DFT results

monoclinic Zn<sub>2</sub>SiF<sub>8</sub> (space group C2/m), (100) face, 8.7 Å thick by hybrid DFT (HSE06) => computed smallest direct gap 6.401 eV
La5P4As (space group Immm), (010) surface, 12.0 Å film by hybrid DFT (HSE06) => computed smallest direct gap 0.169 eV
trigonal HgNaCsF<sub>6</sub> (space group P312), (11-20) face, 11.8 Å thick by hybrid DFT (HSE06) => computed smallest direct gap 0.303 eV
Ge3C2 (space group Imm2), (110) surface, 8.1 Å film by DFT (PBEsol) (remark: doubtful: the gap is so narrow that the bands may be crossed or inverted) => computed smallest direct gap 0.300 eV
tetragonal MgLiBN<sub>2</sub> (space group I-4m2), (100) face, 3.8 Å thick by HSEsol => computed smallest direct gap 3.841 eV
Cu2SiS3 (space group Cmc21), (110) surface, 5.4 Å film by r2SCAN+D4 => computed smallest direct gap 1.309 eV [experiment: bulk Cu2SiS3 (Cc): band gap = 2.56 eV (powder)]
orthorhombic Bi<sub>2</sub>MgSr<sub>2</sub> (space group Cmc2<sub>1</sub>), (110) face, 18.8 Å thick by hybrid DFT (HSE06) => computed smallest direct gap 0.823 eV
cubic PtSrRa<sub>2</sub>O<sub>6</sub> (space group Fm-3m), (110) face, 6.1 Å thick by hybrid DFT (HSE06) (remark: doubtful) => computed smallest direct gap 0.621 eV
tetragonal In<sub>2</sub>AgPSe<sub>2</sub> (space group I-4m2) by GW (G0W0@r2SCAN) => computed smallest direct gap 0.677 eV
tetragonal SrHN (space group I4mm), (110) face, 7.9 Å thick by DFT (r2SCAN) (remark: doubtful: the cell's symmetry or starting geometry may have kept it from a lower structure) => computed smallest direct gap 1.101 eV
FrRb2Br3 (space group P-3m1), (10-10) surface, 4.3 Å film by hybrid DFT (HSE06) => computed smallest direct gap 4.204 eV
tetragonal ReCsO<sub>4</sub> (space group I4<sub>1</sub>/amd), (001) face, 7.3 Å thick by DFT (r2SCAN) => computed smallest direct gap 4.689 eV
HgAsP, thin film exposing the (11-20) face, ~9 Å thick, indexed on the ordered crystal's axes, outermost P replaced by Bi by hybrid DFT (HSE06) => computed smallest direct gap 0.371 eV
orthorhombic GaInSe<sub>3</sub> (space group Cmc2<sub>1</sub>) by r2SCAN+D3(BJ) => computed smallest direct gap 1.569 eV
tetragonal Fr<sub>2</sub>AsOF<sub>5</sub> (space group I4mm), (100) face, 6.4 Å thick by hybrid DFT (HSE06) => computed smallest direct gap 5.215 eV
FrRbCu2Te2 (space group Cm), (010) surface, 4.3 Å film by DFT (PBEsol) => computed smallest direct gap 1.560 eV
tetragonal Sr<sub>2</sub>TeH<sub>2</sub> (space group I4/mmm), (100) face, 8.2 Å thick by hybrid DFT (HSE06) => computed smallest direct gap 1.246 eV
Cd2Hg2STe3 (space group R3m), (11-20) surface, 9.0 Å film by hybrid DFT (HSE06) => computed smallest direct gap 1.698 eV
SnCaBa, thin film exposing the (001) face, around 10 Å in thickness by hybrid DFT (HSE06) => computed smallest direct gap 0.626 eV
rhombohedral Zn<sub>3</sub>Hg<sub>2</sub>Se<sub>4</sub>Te (space group R3m), (010) face, 8.4 Å thick by HSE03 => computed smallest direct gap 1.651 eV
BaBi2O4 (space group C2/m), sheet, 1 layer by HSE06+D3(BJ) => computed smallest direct gap 4.428 eV
brookite (TiO<sub>2</sub>), (010) face, 13.8 Å thick by hybrid DFT (HSE06) => computed smallest direct gap 3.816 eV [experiment: bulk TiO2 (brookite, Pbca): band gap = 3.2 eV (direct)]
MgHgTe2 (space group Pmn21), (100) surface, 11.5 Å film by HISS+SOC => computed smallest direct gap 2.094 eV
tetragonal Cs<sub>3</sub>H<sub>2</sub>F (space group I4/mmm), (100) face, 6.5 Å thick by HSEsol => computed smallest direct gap 2.646 eV
monoclinic OsSrO<sub>3</sub> (space group C2/m) by hybrid DFT (HSE06) (remark: doubtful) => computed smallest direct gap 0.544 eV
monoclinic BiRuSb (space group P2<sub>1</sub>/c) by N12-SX (remark: doubtful) => computed smallest direct gap 0.669 eV
orthorhombic TaLaN<sub>2</sub>O (space group Pmc2<sub>1</sub>) by r2SCAN+D3(BJ) => computed smallest direct gap 1.770 eV [experiment: TaLaN2O (alloy, Imma): band gap = 2.0 eV (optical measurement)]
LiTaO2 (space group P63/mmc) by DFT (LDA) => computed smallest direct gap 1.886 eV
tetragonal W<sub>2</sub>Ca<sub>3</sub>N<sub>6</sub> (space group I4/mmm), (101) face, 11.4 Å thick by HISS+SOC => computed smallest direct gap 1.570 eV
rhombohedral HfMgN<sub>2</sub> (space group R-3m), (10-10) face, 5.5 Å thick by hybrid DFT (HSE06) => computed smallest direct gap 0.643 eV
monoclinic ZnMgSi<sub>2</sub>O<sub>6</sub> (space group C2/c), (001) face, 5.0 Å thick by DFT (PBEsol) => computed smallest direct gap 2.916 eV
PtTe, thin film exposing the (101) face, t ≈ 14 Å, outermost Te atoms replaced with Se by hybrid DFT (HSE06) => computed smallest direct gap 1.268 eV